FeCoPdNi (space group Pmmm), +1.5% uniaxial strain along [010]; PBEsol; V/N 11.8 A^3/atom
HfTi3O8 (space group C222, No. 21), +1.5% uniaxial strain along [100]; HSE06; calculated energy gap 3.72 eV
Bi2STe2 (space group R3m); LDA (VWN); calculated energy gap 0.50 eV; vs experiment: Bi2STe2 (R-3m): band gap = 0.22 eV (polycrystal, from the Seebeck coefficient against temperature)
KSr2AsI2 (space group P-6m2, No. 187); PET-OMAD-S (machine-learned potential); incompressibility 22 GPa
aluminum trichloride (space group P321, No. 150); PBE; wavenumber of the lowest-lying optical phonon at the Brillouin zone centre (negative if imaginary) 41.55 cm^-1; mean electronic dielectric constant ε_∞ 3.676
TaNiSi2 (space group Pmn2_1, No. 31); MACE-MPA-0 (machine-learned potential) (remark: without LO-TO splitting); highest phonon wavenumber at q = 0 (without LO–TO splitting) 378 cm^-1
AuCuAl4 (space group Cccm, No. 66), -2.4% uniaxial strain along [100]; EAM (force field) (remark: doubtful: it relaxed to a cell whose proportions differ from the given one's by over 8%); E_strained − E_unstrained 1.366 meV/atom; uniaxial stress (+ tensile, − compressive) -1.092 GPa
Mg2SSe (space group P-4m2, No. 115), +2.4% biaxial strain in the (001) plane; PET-OMat-S (machine-learned potential); E_strained − E_unstrained 3.997 meV/atom; mean in-plane stress (negative in compression) 1.044 GPa
RhCu (space group P-6m2, No. 187); PBEsol; magnetic moment 0.07 μ_B/atom
V2ReRu (space group Fm-3m, No. 225); PBEsol; wavenumber of the lowest-lying optical phonon at the Brillouin zone centre (negative if imaginary) 160.9 cm^-1
Ge5Si3 (space group P3m1, No. 156); r²SCAN; unit cell dimension a 3.936 Å; cell parameter along the c axis 25.85 Å; density ρ 4.284 g/cc; mean nearest-neighbour distance 2.401 Å
Cd3ZnF8, sheet; RPBE; calculated minimum direct band gap 3.950 eV